Calculated properties

trigonal ordered In<sub>0.5</sub>Ga<sub>0.25</sub>Al<sub>0.25</sub>O (P-3m1) was studied in PBE, where its volume per atom equals 12.7 Å3/atom.

Within MACE-MPA-0 (machine-learned potential), CsMgF3 (Pm-3m) (+3% uniaxial strain along [111]) is found to have a volume per atom of 15.6 Å3/atom.

IrPt2NiSi4 (Pm) (+1.5% biaxial strain in the (100) plane) was studied in MACE-MPA-0 (machine-learned potential), where its volume per atom equals 14.6 Å3/atom.

Within PBE, CaGa2P2 (R-3m) is found to have a volume per atom of 21.5 Å3/atom.

MgHg4S5 (I-4) (+3% uniaxial strain along [110]) was studied in PET-MAD-S 1.6+D3(BJ) (machine-learned potential), where its volume per atom equals 25.1 Å3/atom.

Within PBE, rhombohedral ordered Sc<sub>0.25</sub>Al<sub>0.25</sub>Ga<sub>0.5</sub>N (R3m) is found to have a volume per atom of 9.9 Å3/atom.

tetragonal ThCo<sub>2</sub>Ge<sub>2</sub> (P4/nmm) (spin-unpolarized) was studied in PBEsol, where its volume per atom equals 16.0 Å3/atom.

rhombohedral Zr<sub>3</sub>Ge<sub>3</sub>N<sub>8</sub> (R3) (+0.8% isotropic strain within the (0001) plane) was studied in PBE, where its volume per atom equals 13.9 Å3/atom.

orthorhombic In<sub>3</sub>Ag<sub>5</sub>O<sub>4</sub> (Cmmm) was studied in MACE-MPA-0 (machine-learned potential) (remark: doubtful: it relaxed to a cell whose proportions differ from the given one's by over 8%), where its volume per atom equals 17.5 Å3/atom.

trigonal Zn<sub>3</sub>S<sub>2</sub>Se (P3m1) (under an applied pressure of 3 GPa) was studied in PBEsol, where its volume per atom equals 19.5 Å3/atom.

tetragonal Rb<sub>5</sub>PCl<sub>2</sub> (P4/mmm) was studied in PBEsol, where its volume per atom equals 55.2 Å3/atom.

PbSi7 (I-42m) was studied in PBE, where its volume per atom equals 22.4 Å3/atom.

hexagonal ordered Sn<sub>0.25</sub>Ge<sub>0.75</sub> (P-6m2) was studied in PBEsol, where its volume per atom equals 25.6 Å3/atom.

Within LDA, Ba2GaSbS6 (Fm-3m) is found to have a volume per atom of 23.2 Å3/atom.

tetragonal GeScSbSe<sub>4</sub> (I-4m2) (ε_[001] = -1.2%, uniaxial) was studied in r²SCAN, where its volume per atom equals 24.6 Å3/atom.

Within SevenNet-l3i5 (machine-learned potential), orthorhombic Hf<sub>2</sub>CoNi<sub>3</sub>Si<sub>4</sub> (C222) is found to have a volume per atom of 13.6 Å3/atom.

Pb2ZrTiO6 (P4mm) was studied in MACE-MPA-0 (machine-learned potential), where its volume per atom equals 14.7 Å3/atom.

Sn2S3Se (P3m1) (+1.5% biaxial strain in the (0001) plane) was studied in PBE+D3(BJ), where its volume per atom equals 23.7 Å3/atom.

Within SevenNet-l3i5 (machine-learned potential), rhombohedral TiVO<sub>3</sub> (R3c) (remark: not the ground state) is found to have a volume per atom of 10.8 Å3/atom.

ilmenite-type LiNbO<sub>3</sub> (R-3) was studied in vdW-DF-cx, where its volume per atom equals 11.2 Å3/atom. In experiments on it, the volume is 11.26 Å³/atom (diffraction).

Within SevenNet-l3i5 (machine-learned potential), WMoO6 (P4/n) (+0.5% biaxial strain in the (001) plane) is found to have a volume per atom of 14.5 Å3/atom.

Within r²SCAN, orthorhombic WZrN<sub>2</sub> (Pmma) is found to have a volume per atom of 11.1 Å3/atom.

tetragonal K<sub>2</sub>ClF (P4/mmm) was studied in LDA, where its volume per atom equals 23.6 Å3/atom.

Within PET-MAD-S 1.6 (machine-learned potential), rock-salt SrSe (Fm-3m) is found to have a volume per atom of 30.8 Å3/atom. Experimentally, it has a volume of 30.23 Å³/atom (diffraction).

Within LDA, PbGeO3 (Cm) (+2% uniaxial strain along [100]) is found to have a volume per atom of 14.5 Å3/atom. As measured, unstrained PbGeO3 (R-3) has a volume of 17.08 Å³/atom (293 K, diffraction).

Within LDA, orthorhombic AgAl (Cmmm) (under an applied pressure of 2.5 GPa) is found to have a volume per atom of 15.6 Å3/atom. In the lab, AgAl (R-3m) at ambient pressure shows a volume of 17.18 Å³/atom (diffraction).

Within PBE+U, rhombohedral MgMnZr<sub>2</sub>O<sub>6</sub> (R3) is found to have a volume per atom of 12.2 Å3/atom.

Within r²SCAN, Al4NPAs2 (R3m) is found to have a volume per atom of 18.9 Å3/atom.

CdMgW2O8 (P2) was studied in LDA, where its volume per atom equals 11.4 Å3/atom.

Within PET-OMat-S (machine-learned potential), monoclinic ordered In<sub>0.5</sub>Ga<sub>0.5</sub>P (Cm) (-0.5% isotropic strain within the (001) plane) is found to have a volume per atom of 23.4 Å3/atom.

Within PBEsol, monoclinic Cu<sub>4</sub>O<sub>2</sub>SeS (P2) (-1.5% isotropic strain within the (001) plane) is found to have a volume per atom of 13.9 Å3/atom.

Within PBEsol, layered Li<sub>2</sub>MnO<sub>3</sub> (C2/m) (ε_[100] = -0.75%, uniaxial) (remark: not the ground state) is found to have a volume per atom of 8.1 Å3/atom. When unstrained Li2MnO3 (C2/m) is measured, the volume is 8.32 Å³/atom (diffraction).